| Compound | Space group | Case | Method | Remark | Result | experiment |
|---|---|---|---|---|---|---|
| 1T-stannic selenide | P-3m1, trigonal | (0001) plane strained biaxially by +1% | LDA+SOC | - | ΔE vs. the undeformed cell 1.592 meV atom⁻¹; direction-averaged in-plane stress σ_ip (positive for tension) 1.028 GPa | - |
| In4N3Sb | Pmm2 | - | GGA-PBEsol | - | ΔH_f 0.14 eV atom⁻¹ | - |
| HfCd2 | Fd-3m | - | CHGNet 0.3.0 (machine-learned potential) | - | bulk modulus B 136 GPa | - |
| GaAlP2 | R3m | - | GFN1-xTB (tight binding) | - | volume per atom 21.9 A^3/atom | - |
| rock salt lanthanum monotelluride | Fm-3m, cubic | - | GGA-PBEsol | - | density of states N(E) averaged over approximately E_F ± 0.2 eV 0.651 states/eV per atom; average v_F 6.884 10⁵ m/s; directionally averaged bare plasma frequency 5.154 eV; (ρλ)_avg over directions 13.61 10⁻¹⁶ Ω m² | - |
| ReMo3S8 | Imm2, orthorhombic | -0.75% uniaxial deformation along [100] | rev-vdW-DF2 | - | density of states N(E) averaged over approximately E_F ± 0.4 eV 0.239 states/eV per atom; ΔE vs. the undeformed cell 0.414 meV atom⁻¹; σ_uniaxial (tensile > 0) -1.259 GPa | - |
| AlBN2 | Pmc21 | - | LDA | doubtful | orientationally averaged effective hole mass (harmonic average) 0.924 mₑ | - |
| ordered Ga1.5Al0.5BN3 | Cm, monoclinic | pressurized to 2.5 GPa | r2SCAN+D3(BJ) | - | volume per atom 11.3 A^3/atom | - |
| SnHfS4 | Imma, orthorhombic | (010) plane strained biaxially by -1.5% | GGA-PBE | - | lattice parameter a 7.225 Å; cell parameter along the b axis 7.502 Å; c-axis length 10.47 Å; mass density 4.980 g/cc; mean nearest-neighbor separation 2.567 Å; shortest Sn–neighbor distance in the first coordination shell 2.589 Å | - |
| NiCoSi4 | R-3m, rhombohedral | - | GGA-PBEsol | - | volume per atom 12.7 A^3/atom | - |
| Cu2Co8TaTi | R3m, rhombohedral | -1% uniaxial deformation along [0001] | vdW-DF-C09 | - | density of states N(E) averaged over approximately E_F ± 0.4 eV 1.274 states/eV per atom; spin polarisation in the vicinity of the Fermi level -45.16 %; maximum local spin moment 0.914 μ_B | - |
| Zr2HfCN2 | C2, monoclinic | +3.6% uniaxial deformation along [010] | GGA-PBE | - | density of states N(E) averaged over approximately E_F ± 0.4 eV 0.277 states/eV per atom; ΔE vs. the undeformed cell 17.64 meV atom⁻¹; σ_uniaxial (tensile > 0) 12.64 GPa | - |
| ZnCu2Ni | P4/mmm, tetragonal | +3% uniaxial deformation along [001], cell otherwise fixed | GGA-PBE | - | min. optical phonon freq. at Γ (imag. as negative) 145.6 cm-1 | - |
| antiperovskite Sc3BIn | Pm-3m, cubic | - | GGA-PBEsol | - | density of states N(E) averaged over approximately E_F ± 0.2 eV 0.939 states/eV per atom | - |
| FeCo2Si | Fm-3m, cubic | - | LDA | - | ΔH_f -0.39 eV atom⁻¹ | formation enthalpy -154 kJ/mol (powder, 298 K, high-temperature direct synthesis calorimetry) |
| wurtzite aluminium nitride | P6_3mc, hexagonal | +1.2% uniaxial deformation along [0001] | HSE06@PBE | - | computed E_gap 5.54 eV | unstrained AlN (wurtzite, P63mc): band gap 6.2 eV (298 K) |
| AlB3P4 | Imm2, orthorhombic | - | LDA | - | volume per atom 16.9 A^3/atom | - |
| calcite-type scandium orthoborate | - | (0001) plane strained biaxially by +2.4% | GGA-PBE | - | ΔE vs. the undeformed cell 11.85 meV atom⁻¹; direction-averaged in-plane stress σ_ip (positive for tension) 7.844 GPa | - |
| germanium(II) sulfide | - | 2D sheet, under an in-plane biaxial strain of +1.2% | LDA | - | orientationally averaged effective hole mass (harmonic average) 0.613 mₑ | - |
| Mg4As2S | P4/mmm, tetragonal | - | PET-OMat-S (machine-learned potential) | - | ΔH_f -0.55 eV atom⁻¹ | - |
| neodymium copper oxide | Fmmm, orthorhombic | - | GGA-PBEsol | - | ΔH_f -2.52 eV atom⁻¹ | - |
| Zr2PbBaO6 | P4/mmm, tetragonal | (001) plane strained biaxially by +0.5% | LAK | - | electron band mass 0.87 mₑ | - |
| gallium(III) antimonide-I | - | - | LDA | without LO-TO splitting | top zone-centre optical mode 226 cm-1 | highest zone-centre phonon 226 cm⁻¹ (by Raman scattering, on a bulk sample) |
| NdPt5 | P6/mmm | +2% uniaxial strain along [0001], other dimensions held | revPBE | - | net spin moment 0.52 μ_B/atom | - |